Simulation summary

The neutral point defect O_i in intermetallic Ba3Sr2Ca in No. 65 (24-atom cell, μi = μi(pure element)) was studied in r2SCAN+D3(BJ) (remark: doubtful: it includes the strain energy of another functional's geometry), where its formation energy equals -5.53 eV.
A 2D sheet of Pb2CdO2Cl2 in No. 12 (2L) was studied in optB88-vdW, where its electron effective mass m* equals 0.47 mₑ.
A (001)-oriented film of intermetallic MoRu6 (t_film ≈ 12 Å, surface ∥ parent {210}_cubic, outermost Ru → Ni) was studied in HSE06 hybrid DFT, where its vacuum work function equals 4.45 eV.
intermetallic Sr3Mg2 in No. 127 was studied in HSEsol, where its N(E) within ~0.4 eV of EF equals 0.826 states/eV per atom.
Within r2SCAN+rVV10, intermetallic CaZnIn in No. 189 is found to have a N(E) within ~0.2 eV of EF of 0.523 states/eV per atom.
Within r2SCAN meta-GGA, Mg3ZnSi4N8 in C2 is found to have an electron effective mass m* of 0.40 mₑ.
The (10-10) surface of UHg2 in P6/mmm (8.8 Å film) was studied in r2SCAN meta-GGA, where its total magnetic moment per atom equals 1.30 μB/atom.
KICl2 in No. 166 was studied in r2SCAN meta-GGA, where its calculated largest energy gap near the Fermi level equals 2.322 eV and its calculated E_LUMO − E_HOMO equals 2.322 eV.
Within PBEsol+D3(BJ), the (11-20) face of ordered InP0.75As0.25 in No. 156 (t_film = 6.3 Å) is found to have an electron affinity (EA) of 4.17 eV.
Within DFT (PBEsol), Sb substituting for Te in Ca2TeCl2 in P-3m1 (1 in 6) (remark: doubtful: the moment doesn't fit the electron count, so bands are partly filled on this k-mesh) is found to have a total magnetization of the cell of 0.556 μB and a maximum local spin moment of 0.220 μB.
intermetallic ScNiAl2 in No. 63 was studied in r2SCAN meta-GGA, where its calculated energy band gap equals 0.00 eV.
Within HSE06 hybrid DFT, the point defect N_O (4-fold site) in LaSbO4 in No. 15 (substituted fraction x = 1/16) (remark: doubtful) is found to have a calculated largest energy gap near the Fermi level of 2.522 eV.
Within DFT (PBEsol), WFe2Ni in I-4m2 is found to have a compression modulus of 263 GPa.
The point defect Pt_Ni in Ni3Si (nickel silicide) in No. 194 (substituted fraction x = 1/18) was studied in r2SCAN meta-GGA, where its a equals 4.976 angstrom, its c-axis length equals 3.982 angstrom, its mean distance between the dopant and its 12 nearest neighbours equals 2.537 angstrom and its atomic volume change ΔΩ/Ω0 equals 2.530 %.
Within DFT-LDA, the (1 1 0) face of rock salt NpSe (t_film = 6.0 Å) is found to have a vacuum work function of 3.11 eV.
TaRu2Ge in I4/mmm was studied in DFT (PBEsol), where its compression modulus equals 264 GPa.
The neutral point defect v_Ni (site 2 of 2) in intermetallic Ni2Ag2Cu2Al9 in No. 156 (45-atom cell, μi = μi(pure element)) was studied in r2SCAN meta-GGA, where its formation energy equals 2.13 eV.
The (1 1 0) face of intermetallic RhAg3Zn4 in No. 123 (t_film = 4.3 Å) was studied in HSE06 hybrid DFT (remark: doubtful: it includes the strain energy of another functional's geometry), where its surface energy γ equals 1.06 J/m².
ordered CdSe0.5Te0.5 in No. 156 was studied in DFT-LDA, where its calculated E_LUMO − E_HOMO equals 0.000 eV.
Within DFT-LDA, the point defect Cd_Al (8-fold site) in intermetallic NbCo2Al3 in No. 123 (substituted fraction x = 1/12) is found to have a N(E) within ~0.4 eV of EF of 0.541 states/eV per atom.
A neutral As vacancy (site 4 of 4) in Al3As2Sb in Pm (48-atom cell, from the pure elements) was studied in MS-PBEl (remark: doubtful: it includes the strain energy of another functional's geometry), where its formation energy equals 4.10 eV.
Within HSEsol, a (001)-oriented film of GaBr2 (gallium bromide) (around 10 angstroms thick, outermost bromine swapped out for chlorine) is found to have an electron affinity (EA) of 3.41 eV.
The (0 1 0) face of intermetallic YPtAg in No. 63 (t_film = 19.0 Å) was studied in HSE06 hybrid DFT (remark: doubtful: it includes the strain energy of another functional's geometry), where its surface energy γ equals 1.53 J/m².
Within DFT (PBEsol), ordered ZrPtGe0.5Si0.5 in No. 160 is found to have a volume of 18.9 Å³/atom.
The (11-20) face of CsFeGaF6 (cesium iron gallium fluoride) in No. 149 (t_film = 8.1 Å) was studied in DFT-LDA, where its maximum local spin moment equals 3.627 μB.
intermetallic TiCoNiAl in No. 216 was studied in DFT (PBEsol), where its N(E) within ~0.4 eV of EF equals 0.877 states/eV per atom.
The (010) surface of La5CoAu2 in Pbam (18.6 Å film) was studied in DFT (PBEsol), where its vacuum work function equals 2.78 eV.
The (11-20) face of CsBiSTe in No. 160 (t_film = 8.7 Å) was studied in DFT (PBEsol), where its valence band maximum below the vacuum level equals 4.13 eV.
The point defect B_Ge (site 2 of 2) in alpha-Ge3N4 (substituted fraction x = 1/12) was studied in SevenNet-l3i5 (machine-learned potential), where its substitutional energy equals 0.42 eV.
The point defect N_C (next to 4 Si) in WSi2C3 in No. 156 (substituted fraction x = 1/12) was studied in DFT (PBEsol), where its substitutional energy equals -1.70 eV.
Within HSE06 hybrid DFT, ordered Cd0.25Zn0.75Se in No. 115 is found to have a calculated largest energy gap near the Fermi level of 2.015 eV and a calculated E_LUMO − E_HOMO of 2.015 eV. As measured, Cd0.25Zn0.75Se (alloy, F-43m) has a band gap of 2.46 eV (film, 15 K, photoluminescence).
The (100) surface of Ta4Mo3 in C2/m (5.1 Å film) was studied in r2SCAN+rVV10 (remark: doubtful: it includes the strain energy of another functional's geometry), where its surface energy γ equals 3.33 J/m².